Simulation summary

rhombohedral Ti$_{2}$CS (R3m, No. 160) by DFT (LDA) => heat of formation -1.50 eV/atom
monoclinic Cd$_{2}$HgSe$_{3}$ (Cc, No. 9), +1.5% (001) biaxial strain by optPBE-vdW => lowest ω$_{opt}$(Γ) (< 0 if imaginary) 22.24 cm^-1
monoclinic Mg$_{3}$Zn$_{2}$Se$_{5}$ (C2/m, No. 12) by PBEsol+U (remark: doubtful) => harmonic average of the effective mass of holes over crystal directions 0.489 m0
C40 TaSi2 (P6422) by DFT-r2SCAN => phonon-limited basal-plane resistivity at room temperature 38.00 μΩ·cm, 300 K lattice-scattering resistivity along c 20.98 μΩ·cm, electron-phonon interaction constant lambda 0.389, electron MFP at room temperature 8.257 nm [experiment: resistivity 40.1 μΩ cm (CrSi2 type, single crystal, in the basal plane, 298 K), resistivity 20.2 μΩ cm (single crystal, along c, 293 K)]
cubic KLiTa$_{2}$O$_{6}$ (Fm-3m, No. 225) by DFT-PBEsol => Voigt–Reuss–Hill shear modulus 119.9 GPa, VRH-averaged elastic modulus E 301.4 GPa, frequency of the highest optical mode at Γ in the computed cell 955.6 cm^-1, Poisson's ratio (Voigt–Reuss–Hill average) 0.257, isotropic aggregate V$_{P}$ 7.383 km s⁻¹, S-wave velocity of the polycrystalline material 4.221 km s⁻¹
anticotunnite Li$_{2}$O, +0.8% axial strain in the [100] direction by PET-OMAD-S (machine-learned potential) => volume per atom 7.6 A^3/atom [experiment: unstrained Li2O (Fm-3m): volume 8.23 Å³/atom (diffraction)]
Nb2Pt (I4/mcm) by HSE12 => volume per atom 17.5 A^3/atom
BaAl2SiSe6 (P1), +1.2% biaxial strain in the (010) plane by DFT-PBEsol => lowest ω$_{opt}$(Γ) (< 0 if imaginary) 45.20 cm^-1
rhombohedral In$_{2}$NP (R3m, No. 160) by r2SCAN+SOC => average DOS within approximately ±0.2 eV of the Fermi level 0.099 states/eV per atom
monoclinic CuNbO$_{3}$ (C2/m, No. 12), +3% (100) biaxial strain by DFT-r2SCAN => maximum first-shell bond length around oxygen 2.074 Å, strain component in the direction normal to (100) -1.312 %
rhombohedral Mg$_{3}$Zr$_{2}$ (R-3m, No. 166), under biaxial strain of +3% in the (0001) plane, other dimensions fixed by EAM (force field) => energy relative to the unstrained structure 17.93 meV per atom, average of the two in-plane principal stresses (tension taken as positive) 3.854 GPa
monoclinic CaWO$_{4}$ (P2/c, No. 13) by DFT (LDA) => theoretical energy band gap 3.28 eV
SiTeS (I212121) by PET-OMAD-S (machine-learned potential) => heat of formation -0.30 eV/atom
orthorhombic IrAlS (Pmn2$_{1}$, No. 31) by PET-OMat-S (machine-learned potential) => bulk modulus B 134 GPa
rutile GeO2 (P42/mnm), -2.25% biaxial strain in the (110) plane, other dimensions held by DFT-PBEsol => theoretical E$_{g}$ (direct) 2.218 eV [experiment: unstrained GeO2 (rutile, P42/mnm): band gap 4.68 eV]
cubic SrPdTe (F-43m, No. 216), using the CaPdTe cell parameters by DFT-PBEsol => lowest ω$_{opt}$(Γ) (< 0 if imaginary) 121.4 cm^-1
hexagonal FrLuSe$_{2}$ (P6$_{3}$/mmc, No. 194) by DFT-HSE06 => theoretical energy band gap 2.70 eV
CsCl-type FeAl by HSEsol => theoretical energy band gap 0.00 eV [experiment: band gap 0 eV (metallic, no gap)]
orthorhombic BeMg$_{4}$Se$_{3}$Te$_{2}$ (Imm2, No. 44) by DFT-PBEsol => static dielectric constant κ 8.4
rhombohedral LuScIn$_{2}$N$_{4}$ (R-3m, No. 166) by DFT-PBEsol (remark: without LO-TO splitting) => top zone-centre optical mode 586 cm^-1
tetragonal ZrCu$_{5}$P (P4/mmm, No. 123), using the ZrIr$_{5}$P cell parameters by DFT-HSE06 => average DOS within approximately ±0.2 eV of the Fermi level 0.547 states/eV per atom
rhombohedral PbSnO$_{3}$ (R-3, No. 148), at p = 6 GPa by MS0 => volume per atom 15.0 A^3/atom [experiment: PbSnO3 (Fd-3m) at ambient pressure: volume 15.39 Å³/atom (diffraction)]
Ga4PSb3 (Amm2) by PET-OMAD-S (machine-learned potential) => mean phonon thermal conductivity κ$_{ph}$ at a temperature of 300 K 13.59 W/mK, Tr(κ$_{L}$)/3 at room temperature with zero isotopic mass variance 13.82 W/mK
MgPt6Zn (Fm-3m) by SG4 => Voigt–Reuss–Hill shear modulus 93.90 GPa, VRH-averaged elastic modulus E 248.5 GPa, elastic stiffness c11 314.6 GPa, elastic stiffness c12 194.0 GPa, elastic stiffness c44 126.4 GPa, Poisson's ratio (Voigt–Reuss–Hill average) 0.323